First-principles data

We ran PBE on tetragonal Pb3SeSnTe3 (No. 123) and found that its calculated band gap is 0.00 eV.

When the face-centered cubic Co(111) surface (10.2 Å film) is calculated with LDA, the calculated band gap is 0.00 eV. As measured, bulk Co (A1, Fm-3m) has a band gap of 0 eV (metallic, no gap).

We ran LAK on α-quartz O2Si and found that its calculated band gap is 6.49 eV. As measured, O2Si (P3221) has a band gap of 8.9 eV (α-quartz).

When MnP-type CrP is calculated with WC, the calculated band gap is 0.00 eV.

When the trigonal Te(0001) surface (No. 152) (7.9 Å film) is calculated with r2SCAN, the calculated band gap is 0.00 eV. Measurements on bulk Te (P3121) find a band gap of 0.32 eV (298 K).

When a two-dimensional (2D) nanosheet of monoclinic S4Se2Sn3 (No. 8) (1 layer) is calculated with HSE06@PBE, the calculated band gap is 1.72 eV.

We ran PBE on the monoclinic AlAs3GaIn(010) surface (No. 8) (4.2 Å film) and found that its calculated band gap is 1.72 eV.

When monoclinic AsGe is calculated with r²SCAN+D3(BJ), the calculated band gap is 0.58 eV. When it is measured, the band gap is 0.8 eV (monoclinic layered, single crystal, 77 K, scanning tunnelling spectroscopy).

When the (11-20) surface of YScInN3 (P3m1) (10.0 Å film) is calculated with PBE0, the calculated band gap is 2.60 eV.

When a sheet of TiPtS3Te is calculated with PBEsol, the calculated band gap is 0.00 eV.

When tetragonal Mg3O4Zn (No. 123) is calculated with HSEsol, the calculated band gap is 4.43 eV.

We ran PBE0@PBE on a sheet of 3R-MoTe2 (R3m) (3 layers) and found that its calculated band gap is 1.90 eV. Measurements on MoTe2 (P63/mmc) find an optical gap of 1.1 eV (nanostructure, 1 layer, absorption spectrum).